DFT results

In2Ga4Te3S3, sheet by HSE => calculated maximum bandgap in the neighbourhood of the Fermi energy 2.189 eV, calculated gap between the highest occupied and lowest unoccupied levels 2.189 eV
CdS (R3m), neutral O interstitial, 40-atom cell by HSE => calculated maximum bandgap in the neighbourhood of the Fermi energy 1.626 eV, calculated gap between the highest occupied and lowest unoccupied levels 1.626 eV [lab value: undoped CdS (P63mc): band gap = 2.4 eV (295 K)]
hexagonal WO3 (P6/mmm), Pt substituting for W, 11.1% Pt by r2SCAN+SOC (remark: doubtful: the moment doesn't fit the electron count, so bands are partly filled on this k-mesh) => calculated maximum bandgap in the neighbourhood of the Fermi energy 0.419 eV, calculated gap between the highest occupied and lowest unoccupied levels 0.000 eV [lab value: WO3 (P6/mmm): band gap = 2.81 eV (nanostructure, UV-vis diffuse reflectance)]
germanium(II) oxide, point defect S_O in a sheet, substitution level 1/16 by HSE => calculated maximum bandgap in the neighbourhood of the Fermi energy 3.459 eV, calculated gap between the highest occupied and lowest unoccupied levels 3.459 eV
wurtzite-derived magnesium germanium nitride, point defect Pd_Ge, substitution level 1/8 by DFT-LDA => calculated maximum bandgap in the neighbourhood of the Fermi energy 1.261 eV, calculated gap between the highest occupied and lowest unoccupied levels 0.181 eV [lab value: MgGeN2 (Pna21): band gap = 4.28 eV (film, optical transmittance)]
manganese(II) selenide (No. 129), point defect Bi_Se, substitution level 1/16 by HSE => calculated maximum bandgap in the neighbourhood of the Fermi energy 1.385 eV, calculated gap between the highest occupied and lowest unoccupied levels 0.000 eV [lab value: undoped MnSe (NaCl type, Fm-3m): band gap = 2.5 eV]
wolframite-type ScNbO4 (P2/c), Ce substituting for Sc, 1 in 4 by r²SCAN => calculated maximum bandgap in the neighbourhood of the Fermi energy 3.658 eV, calculated gap between the highest occupied and lowest unoccupied levels 0.242 eV [lab value: undoped ScNbO4 (monoclinic wolframite-type, P2/c): band gap = 4.8 eV (powder, UV-vis diffuse reflectance)]
ZrNbO4F (No. 17) by DD-PBE0 => calculated maximum bandgap in the neighbourhood of the Fermi energy 5.320 eV, calculated gap between the highest occupied and lowest unoccupied levels 5.320 eV
YScAlN3 (No. 156), neutral point defect V_Sc (site 1 of 2), 48-site supercell by r²SCAN (remark: doubtful: the moment doesn't fit the electron count, so bands are partly filled on this k-mesh) => calculated maximum bandgap in the neighbourhood of the Fermi energy 0.307 eV, calculated gap between the highest occupied and lowest unoccupied levels 0.000 eV
LuWO4Cl (No. 2), point defect Te_Cl, substitution level 1/4 by HISS (remark: doubtful) => calculated maximum bandgap in the neighbourhood of the Fermi energy 2.157 eV
AgInS2 (R3m), Sn substituting for In, 14.3% Sn by r²SCAN => calculated maximum bandgap in the neighbourhood of the Fermi energy 0.665 eV, calculated gap between the highest occupied and lowest unoccupied levels 0.000 eV [lab value: undoped AgInS2 (phase not stated): band gap = 1.87 eV (approximate)]
strontium orthostannate (No. 138), point defect Pb_Sn, substitution level 1/4 by GGA-PBEsol => calculated maximum bandgap in the neighbourhood of the Fermi energy 2.201 eV, calculated gap between the highest occupied and lowest unoccupied levels 2.201 eV [lab value: undoped Sr2SnO4 (Cmce): optical gap = 4.6 eV (roughly, at an unstated temperature, by optical absorption)]